Calculations on Zn₄Au₄MgLiBa₂ (space group C2/m) with HSE06 hybrid DFT yield a calculated band gap of 0.00 eV.
Calculations on GaNaAs (space group C2/m) (at 6 GPa) with HSE06 hybrid DFT yield a frequency of the lowest Γ-point optical mode (negative values denote imaginary frequencies) of 84.01 cm-1.
With DFT (PBEsol), we obtain for zinc-blende AlAs (space group F-43m) a polycrystalline Poisson's ratio ν (Hill average) of 0.270, a theoretical Vickers hardness (H_v, empirical model) of 5.946 GPa, an isotropic aggregate V_P of 5.815 km s⁻¹, a S-wave velocity of the polycrystalline material of 3.266 km s⁻¹ and a θ_D from elastic constants of 380.9 K. Measurements on AlAs (F-43m) find a Poisson's ratio of 0.26 (zincblende), a microindentation hardness of 5 GPa (sphalerite, 50 g load), a longitudinal speed of sound of 5.7 km/s (approximate, derived from GaAs/AlAs superlattice line frequencies with elastic model, along growth axis, Raman folded acoustic phonons) and a Debye temperature of 417 K (sphalerite).
With DFT (PBEsol), we obtain for InGa2P2As (space group I-4m2) (at 1 GPa) (remark: without LO-TO splitting) a highest optical phonon frequency at Γ of 352 cm-1.
Calculations on GaInSc₂N₄ (space group P3m1) (+1.6% uniaxial strain along [0001]) with rSCAN yield a calculated minimum direct band gap of 1.697 eV.
With DFT-LDA, we obtain for ZrScSi₂As₂ (space group P4mm) an average DOS within approximately ±0.4 eV of the Fermi level of 0.529 states/eV per atom.
Calculations on ZnSe (space group R3m) with DSH+SOC yield a calculated minimum direct band gap of 2.839 eV. In the lab, ZnSe (F-43m) shows a band gap of 2.7 eV (p-type).
With AM05, we obtain for HgP₂ (space group Pna2₁) a volume per atom of 22.8 Å3/atom.
With PET-OMat-S (machine-learned potential), we obtain for Cd2Hg2ZnS5 (space group R3m) a volume per atom of 25.3 Å3/atom.
Calculations on GaMg₂AsN₄ (space group Pmn2₁) with DFT-LDA yield an E_f of -0.87 eV atom⁻¹.
Calculations on ordered CdS₀.₂₅Se₀.₇₅ (space group Pm) (-0.8% biaxial strain in the (001) plane) with HSE06 hybrid DFT yield a calculated band gap of 1.62 eV.
Calculations on ZnVCaF₆ (space group P312) (on the lattice of SrVZnF6) with ωB97X yield a net spin moment of 0.33 μ_B/atom.
Calculations on NbSc₂B₆ (space group P6/mmm) with r2SCAN meta-GGA yield a lattice parameter a of 5.393 Å, a unit-cell edge length c of 3.436 Å, a ρ of 4.752 g/cm3 and a mean NN distance of 2.019 Å.
With DFT (PBEsol), we obtain for Zn₃Ru₂CuTi₆ (space group Cmmm) an isotropic aggregate V_P of 5.670 km s⁻¹, a S-wave velocity of the polycrystalline material of 2.788 km s⁻¹ and a θ_D from elastic constants of 382.0 K.
Calculations on Pb2HgS3 (space group Cmcm) with DFT (PBEsol) (remark: without LO-TO splitting) yield a highest optical phonon frequency at Γ of 265 cm-1.
Calculations on BaBO₃ (space group P1) with r2SCAN meta-GGA yield a bulk modulus K of 40 GPa.
With rMS-RPBEl, we obtain for Sr2HfAlO6 (space group Fm-3m) a volume per atom of 12.7 Å3/atom.
Calculations on zinc blende MgSe (space group F4̄3m) (+3% biaxial strain in the (110) plane) with HSE06 hybrid DFT yield a calculated minimum direct band gap of 3.249 eV. As measured, unstrained MgSe (zincblende, F-43m) has a band gap of 4.0 eV.
Calculations on Zn₄In₃Pd (space group P4/mmm) with PET-OMAD-S (machine-learned potential) (remark: doubtful: it relaxed to a cell whose proportions differ from the given one's by over 8%) yield an E_f of -0.04 eV atom⁻¹.
Calculations on Ni₃PtO₆ (space group R3) (+3% biaxial strain in the (0001) plane) with r2SCAN meta-GGA yield a lattice parameter a of 5.141 Å, a unit-cell edge length c of 13.06 Å, a ρ of 7.783 g/cm3, a mean NN distance of 1.948 Å, a shortest O–neighbor distance in the first coordination shell of 1.922 Å and a longest O–neighbour distance in the first coordination sphere of 2.185 Å.
With r2SCAN meta-GGA, we obtain for Mg₂SrN₂ (space group P3̄m1) (+2% biaxial strain in the (0001) plane) a strain perpendicular to the (0001) plane of -1.035 %.
With HSE06 hybrid DFT, we obtain for VAu₃Se₄ (space group P4̄3m) a calculated minimum direct band gap of 1.561 eV.
With HISS, we obtain for ordered Zr₀.₅Ti₀.₅Zn₅ (space group C2/m) an average DOS within approximately ±0.4 eV of the Fermi level of 0.328 states/eV per atom, a Hill-averaged shear modulus G_H of 54.30 GPa, a Young's modulus E in the Hill approximation of 136.7 GPa, a maximum zone-centre vibrational frequency of the computational cell of 260.9 cm-1, a polycrystalline Poisson's ratio ν (Hill average) of 0.259 and an isotropic aggregate V_P of 4.842 km s⁻¹.
Calculations on Na₂SiTeO₆ (space group R3) with r2SCAN meta-GGA yield a ρ of 4.348 g/cm3, a mean NN distance of 1.911 Å, a lattice parameter a of 4.982 Å, a unit-cell edge length c of 15.87 Å and a Na-site bond distance averaged over the first neighbor shell of 2.332 Å.
Calculations on Mg₂ZnCaO₄ (space group Pmm2) with DFT-LDA yield a maximum zone-centre vibrational frequency of the computational cell of 578.4 cm-1 and a formation energy referenced to the Pmmn phases of CaMgO₂ and ZnMgO₂ of 28.96 meV atom⁻¹.
With rigid-ion Morse (force field), we obtain for Sr3GeO5 (space group P-43m) (at 5 GPa) a volume per atom of 16.3 Å3/atom.
With SevenNet-l3i5+D3(BJ) (machine-learned potential), we obtain for ordered Ga₀.₅Al₀.₅N (space group P3m1) (+2.4% biaxial strain in the (10-10) plane) a volume per atom of 11.3 Å3/atom.
Calculations on monoclinic ZrO₂ (space group P2₁/c) (at 10 GPa) with DFT (PBEsol) (remark: without LO-TO splitting) yield a highest optical phonon frequency at Γ of 744 cm-1. Experiment gives ZrO2 (monoclinic, P21/c) at ambient pressure a highest zone-centre phonon of 753 cm⁻¹ (powder, Raman spectroscopy).
With HSE06 hybrid DFT, we obtain for MgGeN₂ (space group P3m1) a calculated minimum direct band gap of 1.468 eV. In the lab, MgGeN2 (Pna21) shows a band gap of 4.28 eV (film, optical transmittance).
With SevenNet-0 (machine-learned potential), we obtain for Mg3ZrIr4 (space group P4/mmm) a frequency of the lowest Γ-point optical mode (negative values denote imaginary frequencies) of 53.82 cm-1.
With WC, we obtain for Sc₂SbSe (space group P4/mmm) an average DOS within approximately ±0.2 eV of the Fermi level of 0.482 states/eV per atom and a mean carrier speed at the Fermi energy of 5.263 10⁵ m/s.
Calculations on AuCaF₅ (space group P1̄) (+1% biaxial strain in the (001) plane, other dimensions held) with rSCAN yield a calculated band gap of 2.89 eV.